DFT results

Formula & Symmetry & System & experiment & Functional & Remark & Result \\
\hline
Heusler AuAgZn2 & - & - & - & r²SCAN & - & formation energy from the elements -0.15 eV per atom \\
Ni4B3 & #62 & -3% biaxial strain in the (001) plane & unstrained Ni4B3 (Pnma): volume = 8.36 Å³/atom (diffraction) & GGA-PBEsol & - & mean atomic volume 7.9 Å3/atom \\
WMoSe4 & #59 & +1% uniaxial strain along [010], other dimensions held & - & PBE+D3(BJ) & - & E_strain 0.383 meV per atom; uniaxial stress (tension positive) 0.603 GPa \\
Al5As3Sb2 & #44 & - & - & GGA-PBE & - & mean atomic volume 26.1 Å3/atom \\
WS3 & P4/nmm & - & - & PET-OMAD-S (machine-learned potential) & doubtful: it relaxed to a cell whose proportions differ from the given one's by over 8% & lowest optical phonon frequency at Γ (imaginary shown as negative) -98.83 1/cm \\
MgCdZn2Te4 & #115 & - & - & SCAN & - & orientationally averaged effective hole mass (harmonic average) 0.259 mₑ \\
GeSe & - & sheet & - & GGA-PBE & - & ionization potential 4.52 eV \\
beta′-MgAg & - & +1.5% uniaxial strain along [110] & - & PET-OMAD-S (machine-learned potential) & - & E_strain 0.796 meV per atom; uniaxial stress (tension positive) 1.016 GPa \\
MgRu2 & Fd-3m & - & - & GGA-PBEsol & - & net magnetization 0.29 μB/atom \\
ZrSnSe4 & - & sheet, +2.4% uniaxial strain in its plane, at right angles to a shortest lattice vector & - & GGA-PBE & - & density of states N(E) averaged over approximately E_F ± 0.2 eV 0.199 states/eV per atom; E_strain 2.711 meV per atom; 2D uniaxial stress σ (positive in tension) 0.914 N/m \\
AlB3N3As & #156 & at 2 GPa & - & PBE+D3(BJ) & - & density of states N(E) averaged over approximately E_F ± 0.2 eV 0.193 states/eV per atom \\
HfSiC2 & #156 & - & - & GGA-PBE & - & mass density 7.215 g/cc; average nearest-neighbor distance ⟨d_NN⟩ 1.984 Å; lattice constant a 3.332 Å; lattice parameter c 11.04 Å; mean bond length between the Hf site and its 4 nearest neighbours 2.131 Å \\
NaCuVO4 & #63 & - & - & PET-OMat-S (machine-learned potential) & without LO-TO splitting & highest-frequency Γ mode without LO–TO splitting 846 1/cm \\
Si3Ge2Sn & #156 & +3.6% biaxial strain in the (0001) plane & - & GGA-PBEsol & - & E_strain 27.86 meV per atom; mean in-plane stress σ_∥ (positive = tensile) 5.089 GPa \\
LiInPCl & #10 & at 3 GPa & - & GGA-PBE & doubtful & density of states N(E) averaged over approximately E_F ± 0.4 eV 0.191 states/eV per atom \\
Zr3WGe3Si5 & P2 & - & - & CHGNet 0.3.0 (machine-learned potential) & - & mean atomic volume 16.5 Å3/atom \\
Ga3AlN4 & #8 & - & - & GGA-PBE & - & mean atomic volume 11.5 Å3/atom \\
Ta2W3 & #69 & +1.2% biaxial strain in the (010) plane & - & GGA-PBEsol & - & maximum distance from Ta to its first-shell neighbors 2.812 Å; out-of-plane strain normal to (010) -1.333 % \\
InAlGa2N3P & #6 & -3% biaxial strain in the (001) plane & - & GGA-PBE & - & computed energy band gap 0.00 eV \\
SnNF & F-43m & - & - & GW (G₀W₀@LDA) & - & computed energy band gap 1.04 eV \\
MgMnSe2 & #115 & at 0.5 GPa & - & r²SCAN & - & computed energy band gap 2.90 eV \\
Hf5NbC3N3 & #156 & -0.5% biaxial strain in the (0001) plane & - & CHGNet 0.3.0 (machine-learned potential) & - & E_strain 0.618 meV per atom; mean in-plane stress σ_∥ (positive = tensile) -1.652 GPa \\
La2GeBr2 & - & sheet, +2.4% biaxial strain in its plane & - & HSE06@PBE & - & computed minimum vertical band gap 1.094 eV \\
matlockite-type SrFCl & #129 & - & - & optB88-vdW & doubtful & orientationally averaged effective hole mass (harmonic average) 1.659 mₑ \\